Computed values

compound & space group & system & measured & method & remark & calculated band gap [eV] \\
\hline
S1 Se1 Sn1 & P6_3mc, #186 & (0001) in-plane biaxial strain of +0.75% & S1 Se1 Sn1 (alloy, P-3m1): band gap = 1.59 eV (nanostructure, diffuse reflectance) & GW (G₀W₀@PBE) & - & 1.18 \\
MnP-type WP & Pnma & +2.25% biaxial strain in the (001) plane, other dimensions held & unstrained WP (B31, Pnma): band gap = 0 eV (a metal, no gap) & DFT-PBE & - & 0.00 \\
Bi1 O6 Pb2 Sc1 & P4/mmm, #123 & fixed ScPb2NbO6 cell & - & optB86b-vdW & - & 0.45 \\
t-zirconium(IV) oxide & - & uniaxial strain ∥ [100]: +2% & unstrained ZrO2 (tetragonal, P42/nmc): band gap = 5.8 eV & GLLB-SC & - & 7.09 \\
anti-rutile dititanium nitride & - & (001) in-plane biaxial strain of -1% & - & DFT-PBE & - & 0.00 \\
Au1 Bi1 O6 Zr2 & P4/mmm, #123 & - & - & PBE0 & - & 1.60 \\
Sr2RuBiO6 & Fm-3m & - & - & DFT (LDA) & not the ground state & 0.00 \\
delafossite AgTaN2 & R-3m, #166 & (11-20) in-plane biaxial strain of +1% & - & DFT-PBEsol & - & 0.68 \\